DFT results

According to r2SCAN meta-GGA, orthorhombic ZrSc2Pt3Pd3In3 (Imm2) (-2% isotropic strain within the (100) plane) has a unit-cell parameter a of 4.731 Å, a lattice constant b of 13.64 Å, a cell length c of 6.421 Å, a density ρ of 11.46 g/cm^3, an average nearest-neighbor distance of 2.771 Å and a shortest Pt–neighbor distance in the first coordination shell of 2.769 Å.
At the DFT-LDA level, TiCuRhGa (F-43m) shows a near-Fermi-level density of states (DOS, window half-width ≈ 0.2 eV) of 0.815 states/eV per atom and a mean Fermi velocity ⟨vF⟩ of 2.801 10⁵ m/s.
As measured, BaSe (Fm-3m) has a volume of 35.94 Å³/atom (diffraction). At the PET-OMAD-S (machine-learned potential) level, hexagonal BaSe (P6_3/mmc) shows a volume of 34.9 Å³/atom.
Experiment gives InSeI (I41/a) a volume of 36.45 Å³/atom (diffraction). At the vdW-DF3-opt1 level, InSeI (C2/m) (remark: doubtful: it relaxed to a cell whose proportions differ from the given one's by over 8%) shows a volume of 33.4 Å³/atom.
At the HISS level, BaSrPb2O6 (Imm2) (remark: without LO-TO splitting) shows a highest-frequency Γ mode without LO–TO splitting of 706 1/cm.
At the HSE06 hybrid DFT level, cubic Mg4TeSe3 (Pm-3m) (-2% isotropic strain within the (111) plane) shows a frequency of the lowest Γ-point optical mode (negative values denote imaginary frequencies) of 57.38 1/cm.
At the DFT (PBEsol) level, tetragonal GdCuMnGe2 (I-4m2) shows a volume of 16.8 Å³/atom.
At the r2SCAN meta-GGA level, rhombohedral Ga6AlBi7 (R3m) (remark: without LO-TO splitting) shows a highest-frequency Γ mode without LO–TO splitting of 290 1/cm.
At the DFT (PBEsol) level, orthorhombic TaSe2F (Imma) shows a frequency of the lowest Γ-point optical mode (negative values denote imaginary frequencies) of -77.92 1/cm.
According to LMBJ, tetragonal Li2CdSiSe4 (I-42m) has a mh* (harmonic average over directions) of 1.520 mₑ.
At the GAM level, tetragonal Zn4SeSPo2 (I-4) (uniaxial strain ε = +3% along [110]) shows a volume of 29.0 Å³/atom.
At the PBEsol+SOC level, monoclinic SrAsH (P2_1/m) shows a calculated E_gap of 0.23 eV.
As measured, AgIn2 (CuAl2 type, I4/mcm) at ambient pressure has a = 6.883, c = 5.615 Å. According to r2SCAN meta-GGA, phi-AgIn2 (I4/mcm) (at 0.5 GPa) has a unit-cell parameter a of 6.836 Å, a cell length c of 5.718 Å, a density ρ of 8.390 g/cm^3, an average nearest-neighbor distance of 2.922 Å, a shortest In–neighbor distance in the first coordination shell of 2.954 Å and a distance from indium to the furthest atom in its first coordination sphere of 2.998 Å.
At the HSE06 hybrid DFT level, rhombohedral V2AlC (R-3m) shows a near-Fermi-level density of states (DOS, window half-width ≈ 0.2 eV) of 0.682 states/eV per atom and a mean Fermi velocity ⟨vF⟩ of 3.082 10⁵ m/s.
In the lab, BaO (Fm-3m) shows a thermal conductivity of 3 W/(m K) (ceramic, 298 K) and a thermal conductivity of 3 W/(m K) (300 K, experimental value quoted from Landolt-Börnstein). At the r2SCAN meta-GGA level, hexagonal BaO (P6_3/mmc) (initialized in the wurtzite phase) shows a frequency of the lowest Γ-point optical mode (negative values denote imaginary frequencies) of 78.16 1/cm, a direction-averaged lattice contribution to the thermal conductivity at 300 K of 6.702 W/m-K, a phonon thermal conductivity κph in the plane normal to c at 300 K of 5.738 W/m-K, a c-axis phonon thermal conductivity κph at T = 300 K of 8.630 W/m-K and an isotopically pure lattice thermal conductivity κ_pure at 300 K, averaged over x, y and z of 6.719 W/m-K.
At the PET-OMat-S (machine-learned potential) level, Hf3MoZr2C2N4 (Amm2) (remark: doubtful: the cell and its end members may not have kept one structure) shows a ΔE_mix vs. I4/mmm Hf2ZrCN2 and I4/mmm Mo2ZrCN2 of -20.45 meV/atom.
At the r2SCAN meta-GGA level, monoclinic Cs2Li2Cd2Se3S (C2) shows a volume of 28.1 Å³/atom.
At the GFN1-xTB (tight binding) level, WMo2S2Se4 (Cm) (+1.2% uniaxial strain along [010]) shows an E_strain of 1.190 meV/atom and a σ (uniaxial, tension positive) of 1.678 GPa.
According to r2SCAN+rVV10, cubic RuAl2 (Fm-3m) has a volume of 16.4 Å³/atom.
According to r2SCAN meta-GGA, cubic Ti3Sn (Pm-3m) (-0.8% isotropic strain within the (001) plane) has a volume of 17.9 Å³/atom.
At the SevenNet-0 (machine-learned potential) level, tetragonal Nb2Ni (I4/mcm) (remark: without LO-TO splitting) shows a highest-frequency Γ mode without LO–TO splitting of 282 1/cm.
According to r2SCAN meta-GGA, hexagonal Hf2GaC (P6_3/mmc) has a formation enthalpy of -0.87 eV atom⁻¹.
At the rVV10 level, SrO4I2 (Ccce) shows a frequency of the lowest Γ-point optical mode (negative values denote imaginary frequencies) of 33.82 1/cm.
According to HSE06 hybrid DFT, orthorhombic TaNb3Au2 (Amm2) has a B0 of 187 GPa.